PBEsol predicts that GeSnS2 [C2/m] has a bulk elastic modulus of 59 GPa.

r2SCAN+rVV10+SOC gives PbSiTe3 [P-31m] an E_f of -0.17 eV atom⁻¹.

rVV10 predicts that XeF2 (xenon(II) fluoride) [I4/mmm] has a volume of 20.4 Å³/atom.

PET-OMAD-S (machine-learned potential) gives InAlPSb [P-4m2] a modulus of rigidity (Hill average) of 26.99 GPa, an E_VRH of 70.02 GPa, an elastic stiffness constant C11 of 101.6 GPa, an elastic stiffness constant C12 of 25.44 GPa, an elastic stiffness constant C13 of 44.92 GPa and an elastic stiffness constant C33 of 83.47 GPa.

PET-OMAD-S+D3(BJ) (machine-learned potential) gives B4P2AsSb [Amm2] an elastic-constant Debye temperature TD of 653.5 K.

PBEsol gives K2PdO3 [C2/m] (remark: doubtful) a mean clamped-ion dielectric constant of 6.948 and a n_avg (long-wavelength limit, mean over directions) of 2.636.

RS-DDH gives BaSrScNbO6 [Cm] (-0.5% biaxial strain in the (001) plane) a theoretical lowest direct band-gap energy E_dir of 4.894 eV.

PBEsol gives Mo3Au2 [I4/mmm] (on the lattice of Ta3Au2) a lowest Γ-point phonon frequency excluding acoustic modes (imaginary reported as negative) of 83.07 1/cm.

HSE06 gives Ir2Ni [P-3m1] (-2% uniaxial strain along [11-20]) a theoretical band gap of 0.00 eV.

optB86b-vdW gives KRbBi2S4 [C2] a theoretical lowest direct band-gap energy E_dir of 1.835 eV.

PBEsol predicts that Mg2LaTaO6 [R-3] (remark: doubtful) has an effective mass of electrons of 1.05 m0.

PET-OMat-S (machine-learned potential) predicts that CsYSeTe [R3m] has a bulk elastic modulus of 30 GPa.

PET-OMAD-S+D3(BJ) (machine-learned potential) predicts that Ga4TeSeS2 [Cm] has a lowest Γ-point phonon frequency excluding acoustic modes (imaginary reported as negative) of 52.22 1/cm.

PBEsol gives Cd3PBr2Cl [Pm] a bulk elastic modulus of 16 GPa.

r2SCAN gives ordered GeSe0.75S0.25 [Cm] a lowest Γ-point phonon frequency excluding acoustic modes (imaginary reported as negative) of 26.80 1/cm.

r2SCAN+rVV10 predicts that TiAl3 (titanium trialuminide) [Fmmm] has a mean density of states in a window of roughly ±0.4 eV centred on EF of 0.428 states/eV per atom.

HSE06 predicts that SrCu2Ga3 [P6/mmm] has a mean density of states in a window of roughly ±0.2 eV centred on EF of 0.268 states/eV per atom.

r2SCAN predicts that Cu2ZnSnS2TeSe [Cm] has a calculated density of 5.327 g/cc, a mean distance to the closest neighbouring atom of 2.384 Å, a lattice parameter a of 8.055 Å, a lattice parameter b of 7.921 Å, a c of 6.959 Å and a lattice parameter β (conventional cell) of 125.2 °.

DSH predicts that AlTaO4 (aluminum orthotantalate) [C2/m] (on the lattice of GaTaO4) has a theoretical band gap of 7.33 eV.

LDA gives YBiO2I2 [P4mm] (+3% biaxial strain in the (001) plane, other dimensions held) an energy relative to the unstrained structure of 18.84 meV atom⁻¹ and a mean in-plane stress σ∥ (positive = tensile) of 4.202 GPa.

r2SCAN gives SrCa5Ge2O2 [I4/mmm] (remark: doubtful: the cell and its end members may not have kept one structure) a mixing enthalpy with respect to Pm-3m Ca3GeO and Pm-3m Sr3GeO of 15.78 meV atom⁻¹.

Experimentally, unstrained NbB2 (AlB2 type, P6/mmm) has a band gap of 0 eV (a metal, no gap). vdW-DF3-opt2 predicts that AlB2-type niobium diboride (+1.6% biaxial strain in the (10-10) plane) has a theoretical band gap of 0.00 eV.

PBEsol predicts that IrAsO4 [I41md] (remark: without LO-TO splitting) has a highest optical phonon frequency at Γ of 785 1/cm.

HSE06 gives In3Al2P3As2 [Imm2] (+1% biaxial strain in the (001) plane) a theoretical band gap of 1.57 eV.

SCAN+rVV10 gives TiCu2Al2 [I4/mmm] a mean density of states in a window of roughly ±0.2 eV centred on EF of 0.342 states/eV per atom, a degree of spin polarisation around EF of 18.65 % and a maximum spin magnetic moment on a single atom of 0.653 μB.

MVS predicts that Ga7P4Sb3 [R3m] has a theoretical band gap of 0.37 eV.

PBEsol+SOC gives ZrVBr6 [P-31m] (at 4.5 GPa) a magnetization M of 0.00 μ_B/atom.

PBEsol gives Ga7P4As3 [R3m] an elastic stiffness constant C13 of 36.51 GPa, an elastic stiffness constant C33 of 160.8 GPa, an elastic stiffness constant C44 of 43.04 GPa, a polycrystalline Poisson's ratio ν (Hill average) of 0.241, a calculated Vickers hardness (empirical relation) of 7.340 GPa and a polycrystalline longitudinal elastic wave velocity vl of 5.514 km/s.

In the lab, unstrained LaCo2B2 (I4/mmm) shows a band gap of 0 eV (metallic, no gap). MS2 predicts that LaCo2B2 [I4/mmm] (-3% biaxial strain in the (001) plane, other dimensions held) has a theoretical band gap of 0.00 eV.

HSE06 predicts that MnCd3O4 [Pmmm] (remark: not the ground state) has a magnetization M of 0.62 μ_B/atom.

Experiment gives In5P2As3 (alloy, F-43m) a band gap of 0.79 eV (film, 77 K, photoluminescence). HSE06 gives In5P2As3 [C2] a theoretical band gap of 0.77 eV.

LAK gives BaCaZn2Si2 [P-3m1] (remark: doubtful: it includes the strain energy of another functional's geometry) an E_f of -0.42 eV atom⁻¹.